PBEsol predicts that CdBeSSe (space group Pmm2, orthorhombic) has a volume of 20 Å³/atom.
LDA gives Ga$_2$NP (space group P3m1, trigonal) a formation energy of -0.4 eV/atom.
PBE gives HfNb$_2$V$_3$N$_6$ (space group P3m1, trigonal) (-1% axial strain in the [11$\bar{2}$0] direction) a volume of 10 Å³/atom.
LDA gives BiScAl2O6 (space group I-42m) (at 16 GPa) a mean electron effective mass of 0.27 m_e.
r2SCAN predicts that HfWTi2Si4 (space group Pm) (+3% biaxial strain in the (010) plane, other dimensions held) (remark: doubtful) has an energy relative to the unstrained cell of 31.07 meV/atom.
r2SCAN+rVV10 gives ZnCuS$_2$ (space group P4/nmm, tetragonal) (pressure: 2 GPa) a density of 4.376 g/cm³, a mean distance to the nearest neighbour of 2.334 Å and a mean distance from the Cu site to its 5 nearest neighbours of 2.491 Å.
LDA gives In2AlNAs2 (space group P3m1) a density of states within about 0.2 eV of the Fermi level of 0.117 states/eV per atom.
HSEsol predicts that ordered Hf$_{0.25}$Zr$_{0.75}$O$_2$ (space group P2, monoclinic) has a calculated band gap of 5.9 eV.
PBEsol gives ordered Sn$_{0.5}$Ge$_{1.5}$SiN$_4$ (space group Pm, monoclinic) (+0.8% axial strain in the [100] direction) an energy relative to the unstrained cell of 0.306 meV/atom and a uniaxial stress, positive in tension of 1.113 GPa.
PBEsol gives ZrTi$_2$MoSi$_8$ (space group C222, orthorhombic) a density of states within about 0.4 eV of the Fermi level of 0.346 states/eV per atom.
PBEsol predicts that ordered CdS$_{0.5}$Se$_{0.5}$ (space group Cm, monoclinic) has a formation energy of -0.6 eV/atom.
MEAM (force field) gives Fe3CoNi8 (space group P2/m) (-1.5% biaxial strain in the (010) plane) an energy relative to the unstrained cell of 4.730 meV/atom and a mean in-plane stress, positive in tension of -4.570 GPa.
GW (G0W0 from LDA) gives B1 CaS (+1.5% (001) biaxial strain) a calculated band gap of 4.3 eV. When unstrained CaS (Fm-3m) is measured, the band gap is 4.4 eV.
LDA gives WPI (space group P$\bar{6}$m2, hexagonal) (remark: doubtful: it includes the strain energy of another functional's geometry) a formation energy of 0.1 eV/atom.
RPBE predicts that Na2ClI (space group R-3m) has a volume of 31 Å³/atom.
PBE gives TaMoN2 (space group P-6m2) a volume of 11 Å³/atom.
PBE predicts that antifluorite Rb$_2$S (-1% (001) biaxial strain) has a volume of 39 Å³/atom. Experimentally, unstrained Rb2S (Fm-3m) has a volume of 37.31 Å³/atom (diffraction).
MACE-MPA-0 (machine-learned potential) gives InPO$_4$ (space group P3$_1$21, trigonal) an elastic constant C44 of 16.25 GPa, a Poisson's ratio (Hill average) of 0.242, a longitudinal speed of sound in a polycrystal of 3.365 km/s, a transverse speed of sound in a polycrystal of 1.963 km/s and an elastic Debye temperature of 260.2 K.
PBEsol predicts that a 2D slab of NiBr$_2$ has an electron affinity of 5.2 eV.
PBEsol predicts that In$_2$Ga$_2$Al$_3$P$_7$ (space group I$\bar{4}$m2, tetragonal) (-1% axial strain in the [001] direction) has a hole mass (harmonic mean over directions) of 0.258 m_e, an energy relative to the unstrained cell of 0.523 meV/atom and a uniaxial stress, positive in tension of -0.746 GPa.
r2SCAN gives Si$_7$Ge$_3$Sn$_4$ (space group Imm2, orthorhombic) (+0.5% axial strain in the [010] direction) a longest distance from Ge to its first shell of neighbours of 2.604 Å and a mean transverse strain of -0.116 %.
PBE gives InGaAsBi (space group Pmm2, orthorhombic) (+2.4% (100) biaxial strain) a longest distance from As to its first shell of neighbours of 2.745 Å and a strain normal to the (100) plane of -2.257 %.
r2SCAN gives ferroelectric orthorhombic HfO$_2$ (pressure: 5 GPa) a volume of 11 Å³/atom. When HfO2 (P21/c) at ambient pressure is measured, the volume is 11.53 Å³/atom (diffraction).
HSE06@PBE predicts that InGaAlP$_3$ (space group P3m1, trigonal) (under biaxial strain of +2% in the (10$\bar{1}$0) plane, other dimensions fixed) has a calculated smallest direct gap of 1.772 eV.
PET-OMAD-S (machine-learned potential) predicts that ordered Al$_{0.5}$In$_{0.5}$N (space group P2/m, monoclinic) (P2/m atomic arrangement with 67% mixed pairs) has an energy relative to the Pm order with 44% unlike pairs of 114.0 meV/atom.
PBE gives LaGaAl$_2$O$_6$ (space group R3, rhombohedral) a lattice constant a of 5.231 Å, a lattice constant c of 13.58 Å, a density of 5.550 g/cm³ and a mean distance to the nearest neighbour of 1.974 Å.
PBEsol gives ordered Al$_{0.5}$Ga$_{1.5}$O$_3$ (space group Pm, monoclinic) a volume of 10 Å³/atom.
PBE gives Ta (space group Fm$\bar{3}$m, cubic) a volume of 19 Å³/atom. Measurements on Ta (P-421m) find a volume of 18.41 Å³/atom (diffraction).
PBE gives wurtzite AlSb (space group P63mc) (at 0.5 GPa) (remark: without LO-TO splitting) a highest zone-center phonon frequency of 315 cm-1. As measured, AlSb (F-43m) at ambient pressure has a highest zone-centre phonon of 319 cm⁻¹ (infrared reststrahlen reflectivity).
MACE-MPA-0 (machine-learned potential) gives MgNd2Cu2 (space group P4/mbm) (-1.6% biaxial strain in the (001) plane) a volume of 23 Å³/atom. Experiment gives unstrained MgNd2Cu2 (P4/mbm) a volume of 23.26 Å³/atom (diffraction).
PBEsol gives MoRe$_6$Co (space group P$\bar{6}$m2, hexagonal) (+2% (11$\bar{2}$0) biaxial strain) an energy relative to the unstrained cell of 20.43 meV/atom and a mean in-plane stress, positive in tension of 11.20 GPa.
PET-MAD-S 1.6 (machine-learned potential) predicts that Na6ZnSn2 (space group C2/m) has a volume of 28 Å³/atom. In the lab, Na6ZnSn2 (C2/m) shows a volume of 28.26 Å³/atom (293 K, diffraction).